Computed values

When Hf2ZrTi2N5 (Imm2, #44) (+2% (001) biaxial strain) is calculated with vdW-DF-cx, the mean atomic volume is 11.1 Å³ per atom. When rock-salt SrSe (Fm-3m) (at 8 GPa) is calculated with GGA-PBE, the calculated Eg^dir is 2.507 eV. In the lab, SrSe (Fm-3m) at ambient pressure shows a smallest direct gap of 4.47 eV (single crystal, optical spectra). When FeCo2PtNi4 (P-4m2) is calculated with EAM (force field), the compression modulus is 181 GPa. We ran HSE06@PBE on CdZnSeTe (Pmm2) and found that its calculated bandgap is 1.51 eV. When Sc2InN3 (P-3m1) is calculated with GGA-PBEsol, the mean atomic volume is 11.6 Å³ per atom. When a two-dimensional crystal of MoS2 is calculated with GGA-PBEsol, the CBM depth below vacuum is 4.22 eV. When ordered Hf0.25Ti0.75O2 (C2/m, #12) (uniaxial strain ∥ [001]: +1.5%, transverse dimensions constant) is calculated with optB86b-vdW (remark: doubtful), the electron effective mass m* is 0.99 m0. When TlLuS2 (R-3m) (-1% uniaxial strain along [0001]) is calculated with GGA-PBEsol, the average lateral strain is 0.290 %. When a two-dimensional crystal of TiSn2S3Se3 (uniaxial Δa/a0 = +0.5%, with a the shortest lattice vector) is calculated with SCAN (remark: doubtful), the CBM depth below vacuum is 6.06 eV. When IrCu (P-1) is calculated with PET-OMAD-S (machine-learned potential), the compression modulus is 217 GPa. We ran r²SCAN on YIn4N5 (I4/m, #87) (-1.5% (001) biaxial strain) and found that its relative change in the (001) interplanar spacing is 1.388 %. When ordered Cd0.5Zn0.5S (P3m1, #156) is calculated with SCAN, the calculated bandgap is 1.77 eV.